DFT results

Compound, Symmetry, Case, experimental value, Method, Average volume per atom [Å3/atom]
Sn8Si7C, No. 160, -, -, PBEsol, 25.5
NbKO3, No. 221, under 4 GPa pressure, NbKO3 (P4mm) at ambient pressure: volume = 12.98 Å³/atom (diffraction), PET-MAD-S 1.6+D3(BJ) (machine-learned potential), 12.4